DFT results

[r2SCAN+rVV10] hexagonal MoAgAsS in P63mc: volume = 18.6 Å³/atom
[r²SCAN] tetragonal ErMo3 in P4/nmm: volume = 18.7 Å³/atom
[r²SCAN] triclinic W2RuSi3 in P1: volume = 13.9 Å³/atom
[r2SCAN+rVV10] monoclinic NbWS5 in Pm: volume = 19.5 Å³/atom
[r2SCAN+rVV10] orthorhombic GeIr2O7 in Pnna: volume = 10.1 Å³/atom
[r2SCAN+U+rVV10] orthorhombic InGeF7 in Pnma, no spin: volume = 13.2 Å³/atom
[r2SCAN+rVV10] triclinic Ag2InSbO6 in P-1: volume = 13.0 Å³/atom
[r2SCAN+rVV10] monoclinic MgMn2Rh2P4 in P21/m: volume = 14.3 Å³/atom
[r2SCAN+rVV10] rhombohedral AgBi2Te4 in R-3m: volume = 31.1 Å³/atom
[r²SCAN] orthorhombic Zn3(PO4)2 in Fdd2: volume = 12.6 Å³/atom [experiment: Zn3(PO4)2 (C2/c): volume 12.80 Å³/atom (diffraction)]
[r²SCAN] rock-salt SrTe in Fm-3m: volume = 37.7 Å³/atom
[SCAN] orthorhombic PbCuO2 in Imma: volume = 14.1 Å³/atom
[r2SCAN+U] orthorhombic CaFeRuO4 in Pnma: volume = 10.8 Å³/atom
[r²SCAN] CoTi2WN5 in Pm, no spin: volume = 10.1 Å³/atom
[r²SCAN] monoclinic MnInSi in P21: volume = 17.4 Å³/atom
[r²SCAN] rhombohedral Ra8C3P3 in R-3m: volume = 47.8 Å³/atom
[r2SCAN+rVV10] SnMoO5 in P-1: volume = 11.7 Å³/atom
[r²SCAN] monoclinic Ga8C in P21/c: volume = 18.9 Å³/atom
[r2SCAN+rVV10] trigonal Nd2PdGeRu2O12 in P312: volume = 12.7 Å³/atom
[r²SCAN] orthorhombic ScMo2N3 in Cmcm: volume = 10.4 Å³/atom
[r²SCAN] monoclinic CaAlO2 in Pc: volume = 12.6 Å³/atom
[r²SCAN] rhombohedral SrRh2Se4 in R-3m: volume = 22.6 Å³/atom
[r2SCAN+rVV10] monoclinic InSbSiSe5 in Pc: volume = 27.3 Å³/atom
[r2SCAN+U] orthorhombic Cs2TiO3 in Cmcm: volume = 23.5 Å³/atom
[r²SCAN] monoclinic SrGeRuO5 in C2/c: volume = 12.8 Å³/atom
[r2SCAN+rVV10] monoclinic FeIrGa in C2/m: volume = 13.4 Å³/atom
[r²SCAN] Ti2Ag in P-3m1: volume = 17.3 Å³/atom
[r²SCAN] hexagonal Th3SeS2 in P-6m2: volume = 25.5 Å³/atom
[r²SCAN] orthorhombic Nb4Si in Cmcm: volume = 17.5 Å³/atom
[r²SCAN] hexagonal ScFeRu2B2 in P-6m2: volume = 12.6 Å³/atom
[r²SCAN] trigonal MnPd2 in P-3m1: volume = 14.9 Å³/atom
[GGA-PBEsol] tetragonal ZnGa2S4 in P-42m: volume = 20.2 Å³/atom